| Formula | Space group | Case | Method | Remark | Volume per atom [Å^3/atom] | measured |
|---|---|---|---|---|---|---|
| B1 ZnO | - | - | AM05 | - | 9.7 | ZnO (P63mc): volume = 11.90 Å³/atom (298 K, diffraction) |
| AuSe₂ | P6₃/mmc, No. 194 | - | BLYP | - | 27.2 | - |
| SnSrLi₂Te₄ | I4̄2m, No. 121 | - | MACE-MPA-0 (machine-learned potential) | - | 32.7 | - |
| BaPb2SnTe4 | P4/mmm | - | r²SCAN+rVV10 | - | 36.1 | - |
| InAgPdBa | R3m, No. 160 | - | HSE | - | 27.8 | - |
| Bi3S3Te2 | I4/mmm | - | r²SCAN+D3(BJ) | - | 26.8 | - |
| AgKC₂ | P4₂/mmc, No. 131 | - | r²SCAN | - | 24.7 | - |
| SrPb3S4 | Pm-3m | - | LDA | - | 25.1 | - |
| SrTa2Si2C | P4/mmm | - | r²SCAN | - | 17.8 | - |
| TiK₂TeO₆ | Fm3̄m, No. 225 | - | SevenNet-0 (machine-learned potential) | - | 12.4 | - |
| ordered CSi₁.₅Ge₂.₅ | R3m, No. 160 | - | GGA-PBEsol | - | 17.5 | - |
| VMgGe | P4/nmm, No. 129 | at a pressure of 4 GPa | GGA-PBEsol | - | 15.8 | - |
| Zr2O | P-3m1 | - | PET-OMAD-S (machine-learned potential) | - | 15.6 | - |
| ilmenite SnZnO₃ | - | -3% biaxial strain parallel to (0001) | r²SCAN | - | 11.0 | - |
| TlInSeCl6 | I-4 | -2.4% uniaxial strain along [001] | MACE-MPA-0 (machine-learned potential) | doubtful: the cell's symmetry or starting geometry may have kept it from a lower structure | 29.4 | - |
| Al₂PtRhTi₂ | P6̄m2, No. 187 | - | rev-vdW-DF2 | - | 14.9 | - |
| Na3MnH6 | R-3 | -2.4% biaxial strain in the (11-20) plane | HSE | - | 10.4 | - |
| ordered Sc₀.₂₅Al₀.₇₅N | Amm2, No. 38 | +1% biaxial strain parallel to (010) | PET-MAD-S 1.6 (machine-learned potential) | - | 11.6 | - |
| MgCN2 | R-3m | - | r²SCAN | - | 7.2 | - |
| AgAlSnS4 | I-4 | -0.8% biaxial strain in the (001) plane | r²SCAN | - | 24.0 | - |
| Cs₃SbS₃ | R3m, No. 160 | - | PET-MAD-S 1.6+D3(BJ) (machine-learned potential) | - | 36.3 | - |
| ScY₂AgC | P4/mmm, No. 123 | - | PET-MAD-S 1.6 (machine-learned potential) | - | 21.5 | - |
| Ba₄H₄IBr₃ | I4mm, No. 107 | - | SCAN+rVV10 | - | 25.9 | - |
| rhombohedral NbKO₃ | R3m, No. 160 | +2.4% biaxial strain parallel to (112̄0) | PET-OMat-S+D3(BJ) (machine-learned potential) | - | 13.8 | unstrained NbKO3 (P4mm): volume = 12.98 Å³/atom (diffraction) |
| TiPtS3Se | P3m1 | - | optB88-vdW | - | 19.9 | - |
| AlGa₃In₃As₇ | R3m, No. 160 | - | SevenNet-l3i5 (machine-learned potential) | - | 26.3 | - |
| TlCs₃F₄ | R3m, No. 160 | -2% biaxial strain parallel to (0001) | optB88-vdW | - | 24.8 | - |
| Li2O | Fm-3m | +2.4% biaxial strain in the (110) plane | GGA-PBEsol | - | 8.3 | unstrained Li2O (Fm-3m): volume = 8.26 Å³/atom (diffraction) |
| SiSe₂ | P6₃22, No. 182 | - | N12 | - | 33.3 | SiSe2 (Ibam): volume = 28.25 Å³/atom (diffraction) |
| SrTiF5 | C2/c | - | HSE | - | 16.7 | - |
| ε-FeSi-type NiSi | - | -1.2% uniaxial strain parallel to [111] | AM05 | - | 11.0 | unstrained NiSi (Pnma): volume = 12.09 Å³/atom (diffraction) |
| In₈AgCuAu₂ | I4/mmm, No. 139 | - | r²SCAN+SOC | - | 22.8 | - |